{"compound": "monoclinic W2SmTlO8", "space_group": "C2/m", "method": "DFT-r2SCAN", "electronic contribution to the dielectric constant from r2SCAN": 4.57}
{"compound": "monoclinic gallium orthoniobate", "space_group": "C2/m", "method": "DFT-r2SCAN", "electronic contribution to the dielectric constant from r2SCAN": 4.20}
{"compound": "monoclinic Er3OS2F3", "space_group": "Cc", "method": "DFT-r2SCAN", "electronic contribution to the dielectric constant from r2SCAN": 4.66}
{"compound": "monoclinic Ta3InO9", "space_group": "C2/c", "method": "DFT-r2SCAN", "electronic contribution to the dielectric constant from r2SCAN": 2.91}
{"compound": "monoclinic AgErBaS3", "space_group": "C2/m", "method": "DFT-r2SCAN", "electronic contribution to the dielectric constant from r2SCAN": 6.01}
{"compound": "spinel zinc gallium oxide", "space_group": "Fd-3m", "method": "DFT-r2SCAN", "electronic contribution to the dielectric constant from r2SCAN": 3.83, "experimental value": "electronic permittivity 3.78 (single crystal, infrared ellipsometry)"}
{"compound": "orthorhombic silver tetrathioarsenate", "space_group": "Pmn21", "method": "DFT-r2SCAN", "electronic contribution to the dielectric constant from r2SCAN": 7.56}
{"compound": "wolframite indium orthotantalate", "method": "DFT-r2SCAN", "electronic contribution to the dielectric constant from r2SCAN": 4.48}